Calculated properties

## HgMg<sub>2</sub>Se<sub>4</sub>Zn [Pmm2, orthorhombic]
DFT (LDA) results
remark: doubtful
orientationally averaged electronic relative permittivity ε<sub>r</sub>,∞: 6.972
static refractive index n(0) averaged over directions: 2.640

## AsBi<sub>3</sub>In<sub>4</sub> [P-43m, cubic], on the lattice of Ga4AsBi3
hybrid DFT (HSE06) results
lowest zone-centre optic mode frequency (negative when imaginary): -34.94 cm-1

## CdO<sub>5</sub>SiSn [C2/c, monoclinic]
DFT (LDA) results
computed bandgap energy: 2.33 eV

## Heusler Fe<sub>2</sub>SnTi [Fm-3m, cubic], +3.6% shear strain between [001] and [110]
WC results
computed bandgap energy: 0.00 eV

## 15R-SiC [R3m], +0.8% biaxial strain in the (11-20) plane
hybrid DFT (HSE06) results
V/N: 10.4 A^3/atom
measured: unstrained SiC (P3m1): volume = 10.34 Å³/atom (diffraction)

## Al<sub>2</sub>MgSe<sub>4</sub> [I-4, tetragonal]
DFT (LDA) results
computed E<sub>g</sub>^dir: 2.609 eV

## Hg<sub>4</sub>STe<sub>4</sub>Zn [Imm2, orthorhombic]
r2SCANh results
computed bandgap energy: 0.19 eV

## LiNbOsPb [F-43m, cubic], on the lattice of LiNbOsSn
HSE03 results
computed bandgap energy: 0.87 eV

## Ca<sub>2</sub>MgO<sub>6</sub>Te [C2/m, monoclinic]
rSCAN results
electron effective mass: 0.52 m0

## CsH<sub>6</sub>KRbRh [P3m1, trigonal]
PET-OMAD-S (machine-learned potential) results
V/N: 22.1 A^3/atom

## Al<sub>4</sub>GeO<sub>8</sub> [C2/m, monoclinic], +2% uniaxial strain along [100]
r2SCAN+D3(BJ) results
computed E<sub>g</sub>^dir: 4.830 eV

## Mo<sub>3</sub>Ta [P2/m, monoclinic]
SCAN results
remark: doubtful: it includes the strain energy of another functional's geometry
E<sub>form</sub>: -0.10 eV per atom

## Au<sub>2</sub>Ta [P6/mmm, hexagonal]
rMS-RPBEl results
D(E) averaged from about 0.2 eV below to about 0.2 eV above E<sub>F</sub>: 0.306 states/eV per atom
average v<sub>F</sub>: 6.678 10⁵ m/s

## SrBi2HfO6 [R3]
hybrid DFT (HSE06) results
V/N: 16.1 A^3/atom

## ILi<sub>4</sub>N [P4/nmm, tetragonal]
PET-MAD-S 1.6+D3(BJ) (machine-learned potential) results
remark: without LO-TO splitting
highest-frequency Γ mode without LO–TO splitting: 727 cm-1

## Cr<sub>5</sub>FeIr<sub>2</sub>N<sub>2</sub> [I4/mmm, tetragonal]
DFT-PBEsol results
remark: doubtful: two programs disagree under PBEsol
D(E) averaged from about 0.4 eV below to about 0.4 eV above E<sub>F</sub>: 1.085 states/eV per atom
maximum local spin moment: 0.759 Bohr magnetons
E<sub>mix</sub> (ref. Cr<sub>3</sub>IrN and Fe<sub>3</sub>IrN, both Pm-3m): -11.21 meV per atom

## GeSiTi<sub>2</sub> [Pmmm, orthorhombic]
DFT (r2SCAN) results
E<sub>form</sub>: -0.49 eV per atom

## AgZnF3 [Pm-3m]
DFT (r2SCAN) results
V/N: 12.7 A^3/atom
measured: volume = 11.77 Å³/atom (diffraction)

## indium niobate (InNbO<sub>4</sub>) [P2<sub>1</sub>2<sub>1</sub>2, orthorhombic]
DFT (r2SCAN) results
computed bandgap energy: 2.70 eV

## YAsTe [P4/nmm], at 3 GPa
DFT-PBEsol results
V/N: 23.2 A^3/atom

## Al<sub>2</sub>Ga<sub>3</sub>P<sub>3</sub>Sb<sub>2</sub> [R3m, rhombohedral]
HSEsol results
computed E<sub>g</sub>^dir: 0.343 eV

## LuN<sub>2</sub>O<sub>4</sub>Ti<sub>2</sub>Y [C2, monoclinic]
TM results
V/N: 11.4 A^3/atom

## Au<sub>2</sub>Si<sub>2</sub>Y [I4/mmm, tetragonal]
hybrid DFT (HSE06) results
computed bandgap energy: 0.00 eV

## cotunnite (lead chloride) [Pnma, orthorhombic], at 8 GPa
DFT (r2SCAN) results
longest Pb–neighbour distance in the first coordination sphere: 2.966 Å
volume strain ε<sub>V</sub>: -15.18 %